- AlFeGe (001) surface in P4/nmm, no. 129, 10.9-Å-thick slab: HSE density of states N(E) averaged over approximately E_F ± 0.2 eV 0.389 states/eV per atom
- MnP-type WP in Pnma, (110) surface, 4.2 Å film: r²SCAN density of states N(E) averaged over approximately E_F ± 0.2 eV 0.448 states/eV per atom
- Sn4AuCo (101) surface in P4/mmm, no. 123, 11.1-Å-thick slab: HSE density of states N(E) averaged over approximately E_F ± 0.2 eV 0.339 states/eV per atom
- CuNi2Co in I4/mmm, no. 139: PBEsol+SOC density of states N(E) averaged over approximately E_F ± 0.2 eV 1.142 states/eV per atom, highest spin moment of any atom 1.653 μ_B, maximum absolute local orbital moment 0.070 μ_B
- SnPd2Er in Fm-3m, no. 225: r²SCAN density of states N(E) averaged over approximately E_F ± 0.2 eV 1.775 states/eV per atom, average v_F 1.610 10⁵ m/s, electron spin polarization in an energy window around E_F -75.22 %, highest spin moment of any atom 2.864 μ_B [lab value: ordered moment 5.7 μB (for Er, rare-earth Mössbauer spectroscopy)]
- Co4Pt4Ni in I4/mmm, (100) surface, 7.9 Å film: PBEsol+SOC density of states N(E) averaged over approximately E_F ± 0.2 eV 1.216 states/eV per atom, highest spin moment of any atom 1.973 μ_B, maximum absolute local orbital moment 0.119 μ_B
- In3Cu2RhMg3 (10-10) surface in P-62m, no. 189, 6.6-Å-thick slab: SOGGA density of states N(E) averaged over approximately E_F ± 0.2 eV 0.431 states/eV per atom
- MoRu6 in C2/m: optB88-vdW density of states N(E) averaged over approximately E_F ± 0.2 eV 1.081 states/eV per atom
- Al2IrSc (001) surface in Cmcm, no. 63, 14.0-Å-thick slab: HSE density of states N(E) averaged over approximately E_F ± 0.2 eV 0.412 states/eV per atom
- PdCoGe2Si2 in R3m, no. 160: vdW-DF-cx density of states N(E) averaged over approximately E_F ± 0.2 eV 0.267 states/eV per atom
- Fe3B in Pnma, (010) surface, 16.3 Å film: GGA-PBEsol density of states N(E) averaged over approximately E_F ± 0.2 eV 0.894 states/eV per atom, electron spin polarization in an energy window around E_F -5.09 %, highest spin moment of any atom 2.469 μ_B
- HfIrGe in P63mc, (10-10) surface, 11.0 Å film: HSE (remark: doubtful: the cells may differ in a second way, such as a distortion that only some of them made, so their differences needn't come from the stated change) density of states N(E) averaged over approximately E_F ± 0.2 eV 0.442 states/eV per atom
- W6Ta (101) surface in I4/mmm, no. 139, 9.4-Å-thick slab: optB86b-vdW density of states N(E) averaged over approximately E_F ± 0.2 eV 0.895 states/eV per atom
- Mo2NbTa (010) surface in Cmm2, no. 35, 4.6-Å-thick slab: r²SCAN density of states N(E) averaged over approximately E_F ± 0.2 eV 1.149 states/eV per atom
- Nb2Ta (010) surface in Cmmm, no. 65, 13.9-Å-thick slab: HSE density of states N(E) averaged over approximately E_F ± 0.2 eV 1.065 states/eV per atom
- Cu2ScY (110) surface in P4/mmm, no. 123, 7.0-Å-thick slab: HSE density of states N(E) averaged over approximately E_F ± 0.2 eV 0.677 states/eV per atom
- TaGeSb in P4/nmm: mBEEF density of states N(E) averaged over approximately E_F ± 0.2 eV 0.296 states/eV per atom
- Cu4Pt5Mo (101) surface in P4/mmm, no. 123, 8.2-Å-thick slab: optPBE-vdW density of states N(E) averaged over approximately E_F ± 0.2 eV 0.805 states/eV per atom
- IrMgGe (10-10) surface in P-62m, no. 189, 17.1-Å-thick slab: GGA-PBEsol density of states N(E) averaged over approximately E_F ± 0.2 eV 0.448 states/eV per atom
- SrCu2As2, (100) film, about 11 Å thick (on the ordered crystal's own axes), with Ag for the outermost Cu: HSE density of states N(E) averaged over approximately E_F ± 0.2 eV 0.251 states/eV per atom
- Sn3Se4 in R-3m, no. 166, ultrathin sheet, 1-layer slab: vdW-DF-cx (remark: doubtful) density of states N(E) averaged over approximately E_F ± 0.2 eV 0.479 states/eV per atom
- NiAu4Cu5 in P4/mmm, (110) surface, 8.2 Å film: optPBE-vdW (remark: doubtful) density of states N(E) averaged over approximately E_F ± 0.2 eV 0.408 states/eV per atom
- Y3GeTe2 (100) surface in Immm, no. 71, 4.2-Å-thick slab: LDA density of states N(E) averaged over approximately E_F ± 0.2 eV 0.638 states/eV per atom
- MoCo2, (001) film, about 8 Å thick ({0001} on the underlying hexagonal axes), with Ni for the outermost Co: vdW-DF2 density of states N(E) averaged over approximately E_F ± 0.2 eV 1.213 states/eV per atom, electron spin polarization in an energy window around E_F -3.22 %, highest spin moment of any atom 0.181 μ_B
- Y3Au2Ga in P4/mmm, (110) surface, 5.0 Å film: HISS density of states N(E) averaged over approximately E_F ± 0.2 eV 0.977 states/eV per atom
- MgZr2Au3 in P4/mmm, (110) surface, 8.7 Å film: r²SCAN density of states N(E) averaged over approximately E_F ± 0.2 eV 0.881 states/eV per atom
- Al8Ir2Ge (010) surface in C2/m, no. 12, 7.1-Å-thick slab: GGA-PBEsol density of states N(E) averaged over approximately E_F ± 0.2 eV 0.386 states/eV per atom
- Sn3IrCa3 (110) surface in C2/m, no. 12, 8.4-Å-thick slab: r²SCAN density of states N(E) averaged over approximately E_F ± 0.2 eV 0.375 states/eV per atom
- AlRh2Ta (110) surface in P4/mmm, no. 123, 8.1-Å-thick slab: BEEF-vdW density of states N(E) averaged over approximately E_F ± 0.2 eV 0.782 states/eV per atom
- Ta2BSe2 in R-3m, no. 166, ultrathin sheet, number of layers: 3: LDA density of states N(E) averaged over approximately E_F ± 0.2 eV 0.357 states/eV per atom
- Zr2TiSi2 in P4/mbm, (100) surface, 6.8 Å film: LDA density of states N(E) averaged over approximately E_F ± 0.2 eV 1.299 states/eV per atom
- Ca5LaN4 in C2/m: WC density of states N(E) averaged over approximately E_F ± 0.2 eV 0.224 states/eV per atom